Computed values

Compound; Space group; Case; Method; Result; observed
monoclinic ZrO2; -; -; PBE; average volume per atom 12.0 A^3/atom; volume = 11.72 Å³/atom (diffraction)
CoCu; No. 59; (001) face, 20.1 Å film; PBEsol; surface energy per unit area 2.15 J m⁻²; -